Simulation summary

HSE06 predicts that LaNi2Sb2Sr in #164 has a stiffness matrix element C33 of 97.62 GPa, a stiffness matrix element C44 of 36.11 GPa, a Hill-averaged Poisson ratio of 0.310, a polycrystalline longitudinal sound velocity of 4.114 km/s, an aggregate shear-wave velocity VS of 2.160 km/s and a Debye temperature from elastic constants of 247.8 K. PET-OMAD-S (machine-learned potential) gives PbSe2Zn in #31 an enthalpy of formation of -0.51 eV atom⁻¹. r2SCAN predicts that HgPSb in #8 (+1.6% uniaxial deformation along [010]) has a mean density of states in a window of roughly ±0.2 eV centred on EF of 0.107 states/eV per atom. HSE06 predicts that ordered SrAuAs0.75P0.25 in #44 ((001) in-plane biaxial strain of -0.5%) has a unit cell dimension a of 6.130 Å, a lattice parameter b of 12.97 Å, a c-axis lattice parameter of 7.855 Å, a mass per unit volume of 7.414 g/cc, an average nearest-neighbor distance of 2.686 Å and a minimum distance from As to its nearest neighbors of 2.493 Å. PBEsol predicts that Mg4LaY in F-43m has a ρ(300 K) of 70.1 μΩ-cm. PBEsol predicts that CdLiPS4 in #82 has a volume per atom of 22.9 Å3/atom. optPBE-vdW gives 8H-SZn a volume per atom of 20.4 Å3/atom. As measured, it has a volume of 19.71 Å³/atom (8-layer polytype, diffraction). evGW0@r²SCAN predicts that AgAlHg2Te4 in #121 (at a pressure of 1.5 GPa) has a calculated Eg (direct) of 1.029 eV. r2SCAN predicts that Co2P2Y in #69 has a magnetic moment of 0.32 Bohr magnetons per atom. LDA predicts that CaO2Zn in #166 has a reciprocal of the direction-averaged inverse hole effective mass of 1.198 m₀, a stiffness matrix element C11 of 112.1 GPa, a stiffness matrix element C12 of 47.38 GPa, a stiffness matrix element C13 of 67.42 GPa and a stiffness matrix element C33 of 282.6 GPa. HISS gives Mn2InB2 in Cmmm a volume per atom of 10.0 Å3/atom. PET-OMat-S (machine-learned potential) gives ordered Cs0.5Na0.5MgSb in #99 a bulk modulus B0 of 15 GPa.